Crystal  Symmetry  expt.  Functional  Result
SmPdSb₂  P4/nmm  -  DFT-r2SCAN  formation energy from the elements -0.9 eV per atom
HfNBr  P4/nmm  HfNBr (Pmmn): volume = 21.12 Å³/atom (diffraction)  r2SCAN+rVV10  average volume per atom 19 Å³/atom
Y₄C₃  I4̄3d  -  r2SCAN+rVV10  theoretical density 5.38 g/cc; ΔE vs. competing phases 39 meV atom⁻¹; atomization energy per atom 6.20 eV per atom
Na₂Fe₃O₄N  P2₁  -  DFT-r2SCAN  theoretical density 3.75 g/cc; atomization energy per atom 4.65 eV per atom
ZrMn₄As₂  P4₂/mnm  -  DFT-PBEsol  largest atomic magnetic moment 1.22 μ_B; saturation magnetization 0.00 T; magnitude of the spin polarisation of the Fermi-level density of states 0.0 %; ferromagnetic stabilization energy relative to the lowest competing magnetic order -29 meV per magnetic atom
CsNbI₆  C2/c  -  r2SCAN+rVV10  net magnetization 0.0 Bohr magnetons per atom
K₅NaS₃  P3m1  -  HSEsol  average volume per atom 31 Å³/atom
thortveitite-type Mn₂As₂O₇  -  volume = 12.57 Å³/atom (295 K, diffraction)  r2SCAN+U  average volume per atom 13 Å³/atom